Computed values

cubic cadmium sulphide [F-43m], (111) biaxial strain, ε = +2%
functional: PBEsol
volume: 25.3 Å³/atom
experimental value: unstrained CdS (F-43m): volume 24.81 Å³/atom (diffraction)

GaP [P63/mmc]
functional: LDA
volume: 16.5 Å³/atom
experimental value: GaP (F-43m): volume 20.24 Å³/atom (diffraction)

Cs2TlInF6 [Fm-3m]
functional: LDA
volume: 19.5 Å³/atom

Ca2Zn3CdSe4Te2 [P1]
functional: MACE-MPA-0+D3(BJ) (machine-learned potential)
volume: 26.2 Å³/atom